First-principles data

SrLa2O4 [Fd-3m] was studied in r2SCAN+rVV10, where its electron effective mass equals 0.52 mₑ.

Within r²SCAN, LaMg2Ni9 (02-21) [R-3m] is found to have an adsorption energy of COOH calculated with the r²SCAN functional of -2.65 eV, an adsorption energy of HCOO calculated with the r²SCAN functional of -3.14 eV and an adsorption energy of COOH relative to that of HCOO at the r²SCAN level of 0.494 eV.

Within HSEsol, Ag8In8OTe15 [C2] is found to have a density of 6.14 g/cc and a formation energy with respect to competing phases of 56 meV atom⁻¹.

SrPbO2 [C2/c] was studied in r²SCAN, where its net spin moment equals 0.0 μB/atom.

AgCuCdGeSe4 [I-4] was studied in r2SCAN+rVV10, where its incompressibility equals 61 GPa.

α-ZnP2 [P43212] was studied in HSE, where its computed minimum vertical gap between the valence and conduction bands equals 2.30 eV, its density equals 3.53 g/cc and its formation energy with respect to competing phases equals -116 meV atom⁻¹. Experiment gives ZnP2 (P43212) a smallest direct gap of 2.46 eV (at an unstated temperature) and a density of 3.51 g/cm³ (tetragonal).

Within r²SCAN, SmCoGa4 [Cmcm] is found to have an enthalpy of formation of -0.5 eV atom⁻¹.

Within r²SCAN, CaZrN2 [R-3m] is found to have a degree of elongation of the equilibrium particle shape of 1.04, a flatness of the equilibrium crystal shape of 1, a fraction of the Wulff shape covered by the predominant {hkl} family of 100 %, an average surface energy of the equilibrium crystal shape of 1.06 J/m² and an equilibrium morphology sphericity of 0.81.

CuHgInTe3 [I-42d] was studied in HSE, where its computed electronic band gap equals 0.6 eV.

TmMn4Al8 [I4/mmm] was studied in r²SCAN, where its mean formation energy of a set of vacancies equals 1.88 eV.

Mg8Hg16Cd7GeS32 (102) [I-42m] was studied in r²SCAN, where its surface energy σ equals 0.5 J/m².

The (110) surface of TiVO4 [C2221] was studied in r2SCAN+U, where its surface energy σ equals 0.9 J/m².

Within HSE, alpha-MnMoO4 [C2/m] is found to have a computed electronic band gap of 3.2 eV.

BaPbP (210) [P4/nmm] was studied in r²SCAN, where its E_vac − EF equals 3.2 eV.

Within r²SCAN, NbW4 [R-3m] is found to have a shear modulus of 133 GPa and a Young modulus of 347 GPa.

Ruddlesden-Popper Ba2SnO4 [I4/mmm] was studied in HSE, where its computed minimum vertical gap between the valence and conduction bands equals 4.82 eV and its computed band gap in the presence of spin-orbit coupling equals 4.46 eV.